DFT results

B2 ScRu; r2SCAN; formation energy from the elements: -0.56 eV per atom [measured: formation enthalpy -89 kJ/mol, or -0.461 eV per atom (give or take 0.023, by direct synthesis calorimetry)]
Ta3O5F4 in C2/m; r2SCAN; formation energy from the elements: -3.25 eV per atom
LaMgMnH6 in F-43m; HSE06; formation energy from the elements: -0.34 eV per atom
monoclinic gallium(III) oxide; r2SCAN; formation energy from the elements: -2.09 eV per atom [measured: formation enthalpy -260.3 kcal/mol, or -2.258 eV/atom (β, 298 K)]
Na3CaFe2(PO4)3 in C2/c; r²SCAN+U; formation energy from the elements: -2.51 eV per atom
Li2MgSnTe4 in I-4; r²SCAN+rVV10; formation energy from the elements: -0.77 eV per atom
Zn2Sn3Te5 in R3m, rhombohedral; r²SCAN+rVV10; formation energy from the elements: -0.35 eV per atom
AlSi7C7N in R3m, rhombohedral; HSE06; formation energy from the elements: -0.35 eV per atom
HfZr3N4 in P-3m1, trigonal; r2SCAN; formation energy from the elements: -1.96 eV per atom
NaBaMgGaS4 in I-4, tetragonal; r2SCAN; formation energy from the elements: -1.60 eV per atom
SiC in Pbca; HSE06; formation energy from the elements: -0.22 eV per atom [measured: SiC (3C, F-43m): formation enthalpy -62.7 kJ/mol, or -0.325 eV/atom (298 K)]
Tl2Ca2O5 in Cmcm, orthorhombic; r2SCAN; formation energy from the elements: -1.87 eV per atom